Calculated properties

Task: estimate the MS-B86bl result for the (100) facet of CsAgBr2 (P4/nmm) (10.4-Å-thick slab).
Answer: theoretical band gap E_g 2.62 eV

Task: estimate the WC result for the (110) facet of Ni2CuAl (Pmmm) (10.3-Å-thick slab).
Answer: theoretical band gap E_g 0.00 eV

Task: estimate the N12-SX result for ordered ReS1.5Se0.5 (P-1).
Answer: theoretical band gap E_g 1.63 eV

Task: estimate the HSE06 result for W6Mo (I4/mmm).
Answer: theoretical band gap E_g 0.00 eV

Q: What does HSE06 give for the (110) facet of RuRhAlSi (F-43m) (10.4-Å-thick slab)?
A: The theoretical band gap E_g is 0.00 eV.

Task: estimate the r2SCAN result for the (111) facet of L12 TaRh3 (8.9-Å-thick slab).
Answer: theoretical band gap E_g 0.00 eV

Q: What does HSE06 give for a (111) film of IrRh3 (about 11 Å thick, with Pt for the outermost Ir)?
A: The theoretical band gap E_g is 0.00 eV.

Task: estimate the HSE06 result for LaIrGe2Si (I4mm).
Answer: theoretical band gap E_g 0.00 eV

Q: What does PBEsol give for ordered Ta0.5Nb0.5W3 (Pmmm)?
A: The theoretical band gap E_g is 0.00 eV.

Task: estimate the HSE06 result for CdHg2S3 (Cmc2_1).
Answer: theoretical band gap E_g 1.00 eV

Task: estimate the GW (G0W0@r2SCAN) result for InGa2P2Sb (Cm).
Answer: theoretical band gap E_g 0.81 eV

Q: What does r2SCAN give for the (100) surface of Sc5HfN4 (C2/m) (20.2 Å film)?
A: The theoretical band gap E_g is 0.00 eV.

Task: estimate the HSE06 result for K2IrCl2Br4 (C2/m) (remark: doubtful).
Answer: theoretical band gap E_g 0.84 eV

In the lab, bulk Ti2Co (Fd-3m) shows a band gap of 0 eV (a metal, no gap).
Q: What does r2SCAN give for the (100) facet of Ti2Co (I4/mmm) (11.8-Å-thick slab)?
A: The theoretical band gap E_g is 0.00 eV.

Task: estimate the r2SCAN result for the (10-10) facet of Mg3Y3Pt2Al (P-62m) (12.9-Å-thick slab).
Answer: theoretical band gap E_g 0.00 eV

Q: What does HSE06 give for the (100) surface of MgCu2GeSe4 (I-42m) (5.7 Å film)?
A: The theoretical band gap E_g is 2.89 eV.

Task: estimate the optB88-vdW result for the (001) facet of Sr2Au (Pnnm) (9.0-Å-thick slab).
Answer: theoretical band gap E_g 0.00 eV

Q: What does r2SCAN give for the (110) facet of MoCu4 (I4/mmm) (5.4-Å-thick slab)?
A: The theoretical band gap E_g is 0.00 eV.

Q: What does HSEsol give for the (110) surface of YAlSi (I41md) (7.2 Å film)?
A: The theoretical band gap E_g is 0.00 eV.

Task: estimate the HISS+SOC result for the (100) surface of LiCdPSe4 (I-4) (12.4 Å film).
Answer: theoretical band gap E_g 3.31 eV

Task: estimate the r2SCAN+rVV10 result for the (110) facet of strontium dioxide (SrO2) (Immm) (9.1-Å-thick slab).
Answer: theoretical band gap E_g 2.86 eV

Task: estimate the rev-vdW-DF2 result for a nanosheet of YZnPS (R-3m) (2 ML) (remark: doubtful: the cell isn't fully relaxed).
Answer: theoretical band gap E_g 1.07 eV

Task: estimate the HSE06 result for Ag6AsPSe8 (Pm).
Answer: theoretical band gap E_g 1.12 eV

Q: What does PBEsol give for the (001) surface of Mg5TiIr6 (Immm) (13.0 Å film)?
A: The theoretical band gap E_g is 0.00 eV.

Task: estimate the r2SCAN+SOC result for Ta6Ru5Rh (C2/m).
Answer: theoretical band gap E_g 0.00 eV

Q: What does PBEsol give for ordered K2.5Li0.5Sb (R-3m)?
A: The theoretical band gap E_g is 0.63 eV.

Q: What does r2SCAN give for the (11-20) facet of Co2NiCu (P3m1) (3.7-Å-thick slab)?
A: The theoretical band gap E_g is 0.00 eV.

Q: What does HSE06 give for the (010) facet of Zr3NbN3 (Cmcm) (9.0-Å-thick slab)?
A: The theoretical band gap E_g is 0.00 eV.

Q: What does r2SCAN give for SrHgPb (P63mc)?
A: The theoretical band gap E_g is 0.00 eV.

Task: estimate the HISS result for a (10-11) film of Cr8Ru5 (about 8 Å thick, with Ta for the outermost Cr).
Answer: theoretical band gap E_g 0.00 eV

Task: estimate the HSE06 result for the (010) facet of Ca3PdCu (P2_1/m) (4.2-Å-thick slab).
Answer: theoretical band gap E_g 0.00 eV

Q: What does HSE06 give for the (11-20) facet of SrCuGe (P-6m2) (6.2-Å-thick slab)?
A: The theoretical band gap E_g is 0.00 eV.